Simulation summary

When Sc substituting for Sb in rhombohedral Sb2Te3 (space group R-3m) (1 in 14) is calculated with r2SCAN+rVV10, the lattice constant a is 4.275 Å, the c is 31.01 Å, the mean dopant–neighbour distance over the 6 closest atoms is 2.956 Å and the relative change in mean atomic volume is -0.214 %.

We ran r2SCAN+D3(BJ) on ordered Zr₀.₅Ti₀.₅SeTe (space group P3m1, #156) and found that its lattice constant a is 3.774 Å and its c is 12.87 Å.

When Sn substituting for In in PdNi4In (space group F-43m) (1 in 4) is calculated with r²SCAN, the lattice constant a is 6.714 Å, the mean dopant–neighbour distance over the 16 closest atoms is 2.812 Å and the relative change in mean atomic volume is -0.021 %.

We ran r²SCAN on substitutional Te on the Sb site (next to 3 Ga and 1 In) in ordered In₀.₁₂₅Ga₀.₈₇₅P₀.₇₅Sb₀.₂₅ (space group Pm, #6) (1/4 substitution) and found that its lattice constant a is 8.135 Å, its unit-cell parameter b is 4.008 Å, its c is 11.95 Å, its mean dopant–neighbour distance over the 4 closest atoms is 2.716 Å and its relative change in mean atomic volume is 0.470 %.

We ran r²SCAN on the Nb-Cr-Pt compound NbCrPt₆ (space group P4/mmm, #123) and found that its lattice constant a is 3.948 Å and its c is 7.862 Å.

When CaPd2P2 (space group P2/m) is calculated with r²SCAN, the lattice constant a is 4.105 Å, the unit-cell parameter b is 4.103 Å and the c is 5.005 Å.

We ran r2SCAN+D3(BJ) on Hf2Se3Te (space group P3m1) and found that its lattice constant a is 3.799 Å and its c is 25.49 Å.

We ran r²SCAN on substitutional Fe on the Cr site in Cr₃C₂ (chromium carbide) (space group R3̄c, #167) (1/24 substitution) (remark: doubtful) and found that its lattice constant a is 4.937 Å, its c is 13.82 Å, its mean dopant–neighbour distance over the 4 closest atoms is 1.986 Å and its relative change in mean atomic volume is 4.490 %.

When the Hf-Ti-Mo-Co compound HfTiMoCo (space group F4̄3m, #216) is calculated with r²SCAN, the lattice constant a is 6.270 Å.

We ran r²SCAN on the Sc-Ru-Co compound Sc₂Ru₃Co (space group R3̄m, #166) and found that its lattice constant a is 5.128 Å and its c is 12.28 Å.

When substitutional Zr on the Ta site in K₃ScTa₂O₉ (potassium scandium tantalum oxide) (space group P3̄m1, #164) (1/6 substitution) is calculated with r²SCAN, the lattice constant a is 5.763 Å, the c is 7.068 Å, the mean dopant–neighbour distance over the 6 closest atoms is 2.086 Å and the relative change in mean atomic volume is 1.567 %.

We ran GGA-PBEsol on GdCoC (space group P42/mmc) and found that its lattice constant a is 3.584 Å and its c is 6.973 Å.

We ran r²SCAN on substitutional Rb on the K site in K₂Ag₂GeS₄ (space group Fddd, #70) (1/8 substitution) and found that its lattice constant a is 6.375 Å, its unit-cell parameter b is 13.42 Å, its c is 21.21 Å, its mean dopant–neighbour distance over the 17 closest atoms is 3.786 Å and its relative change in mean atomic volume is 0.904 %.

When substitutional Y on the La site in LaNiO₃ (lanthanum nickel oxide) (space group R3̄c, #167) (1/8 substitution) is calculated with r²SCAN, the lattice constant a is 5.454 Å, the c is 13.00 Å, the mean dopant–neighbour distance over the 9 closest atoms is 2.529 Å and the relative change in mean atomic volume is -0.889 %.

We ran r²SCAN on substitutional Pb on the In site in Ca-Cu-In-Ga compound Ca₂Cu₃InGa₄ (space group P4̄m2, #115) (1/4 substitution) and found that its lattice constant a is 4.182 Å, its c is 10.73 Å, its mean dopant–neighbour distance over the 8 closest atoms is 2.872 Å and its relative change in mean atomic volume is 0.657 %.

When the Sc-Pt-Al compound ScPtAl (space group Pnma, #62) is calculated with r²SCAN, the lattice constant a is 6.454 Å, the unit-cell parameter b is 4.306 Å, the c is 7.538 Å, the mass per unit volume is 8.466 g/cm^3, the mean nearest-neighbour (NN) spacing is 2.598 Å and the shortest interatomic distance is 2.538 Å. When it is measured, a = 6.432 Å (Guinier powder X-ray diffraction, on the paper's own axes).